Calculated properties

With r²SCAN+rVV10, we obtain for monoclinic Cs₄CuHgO₄ (space group C2/c) (remark: the magnetic order is undecided) a net magnetic moment of 0.10 μB per atom. Calculations on AuCu3-type ScIn₃ (space group Pm-3m) with PBE yield a volume of 23.4 Å³ per atom. Experimentally, ScIn3 (Pm-3m) has a volume of 22.18 Å³/atom (diffraction). With r2SCAN, we obtain for trigonal CaAu₈ (space group P-31m) a formation energy of -0.23 eV per atom. Calculations on tetragonal CaPbTeO₆ (space group P4₂nm) with r2SCAN yield a bulk modulus of 139 GPa.